At the r²SCAN level, Cu3Ca5 in P4/mmm, No. 123 shows a heat of formation of 0.00 eV/atom.
According to r²SCAN, Ca2Zn3Ga4Si in P-4m2 has a heat of formation of -0.36 eV/atom.
At the r²SCAN+U level, MnCrV4O12 in P1 shows a heat of formation of -2.32 eV/atom.
At the r²SCAN+rVV10 level, RbSbBr6 in C2/c shows a heat of formation of -0.91 eV/atom.
At the r²SCAN+rVV10 level, HoPrSe3 in Cmcm, No. 63 shows a heat of formation of -2.22 eV/atom.
According to r²SCAN+rVV10, rubidium tetrabromoaurate in P21/c, No. 14 has a heat of formation of -0.85 eV/atom. As measured, RbAuBr4 (P21/c) has a formation enthalpy of -0.8594 eV/atom (isoperibol solution calorimetry).
According to r²SCAN+U+rVV10, NaLiMoBr6 in P-31c has a heat of formation of -1.13 eV/atom.
At the r²SCAN level, Ag2Mg3 in I4/mmm, No. 139 shows a heat of formation of -0.17 eV/atom.
At the r²SCAN level, VCaLi3N3 in R-3, No. 148 shows a heat of formation of -1.04 eV/atom.
According to r²SCAN+rVV10, C14H15N3O in P21, No. 4 has a heat of formation of -0.11 eV/atom.
According to r²SCAN, PtIrNi in P4/nmm, No. 129 has a heat of formation of -0.03 eV/atom.
According to r²SCAN, GaZnRhNi in F-43m, No. 216 has a heat of formation of -0.48 eV/atom.